Simulation summary

rutile VO2 in P42/mnm, +0.75% biaxial strain in the (110) plane
functional: PBEsol
lattice strain Δd/d0 of the (110) planes: -0.268 %

LiBaBi in No. 187
functional: PBEsol
lattice constant a: 4.857 angstrom
length of lattice vector c: 4.787 angstrom
theoretical density: 5.998 g cm⁻³
average nearest-neighbor distance ⟨dNN⟩: 3.098 angstrom

Sc2Ta2Al3 in No. 191, +0.5% biaxial strain in the (0001) plane
functional: r2SCAN
theoretical energy gap: 0.00 eV

PbSnAs2 in No. 160, -1.6% biaxial strain in the (0001) plane
functional: PBE+D3(BJ)
lattice constant a: 4.107 angstrom
length of lattice vector c: 27.01 angstrom
theoretical density: 6.005 g cm⁻³
average nearest-neighbor distance ⟨dNN⟩: 2.656 angstrom
shortest Sn–X distance (X in the first shell): 2.594 angstrom
longest Sn bond length in the first coordination shell: 2.665 angstrom

GeSi9 in No. 8, at 1.5 GPa
functional: r2SCAN
theoretical energy gap: 0.74 eV

Ga4Al4As7Sb in No. 6
functional: PET-OMAD-S (machine-learned potential)
bulk modulus B: 63 GPa

Sc2YN3 in No. 164
functional: LDA
mean atomic volume: 11.9 A^3/atom

TiMoCoAl5 in No. 123
functional: SevenNet-l3i5 (machine-learned potential)
mean atomic volume: 14.8 A^3/atom

Pb2YNbO6 in No. 225
functional: MACE-MPA-0 (machine-learned potential)
ΔEf: -2.33 eV atom⁻¹

In3GaSe4 in No. 8, +3.6% uniaxial strain along [010]
functional: PBE+D3(BJ)
lattice constant a: 16.40 angstrom
unit-cell parameter b: 4.107 angstrom
length of lattice vector c: 6.817 angstrom
theoretical density: 5.319 g cm⁻³
average nearest-neighbor distance ⟨dNN⟩: 2.595 angstrom
shortest Se–X distance (X in the first shell): 2.482 angstrom

fluorite-type silica in No. 225
functional: PBE
remark: without LO-TO splitting
top zone-centre optical mode: 606 1/cm
observed: SiO2 (P42/mnm): highest zone-centre phonon 966.2 cm⁻¹ (Raman)

InVP2Cl2 in Pm, +0.5% biaxial strain in the (100) plane
functional: r2SCAN+rVV10
maximum local spin moment: 1.919 Bohr magnetons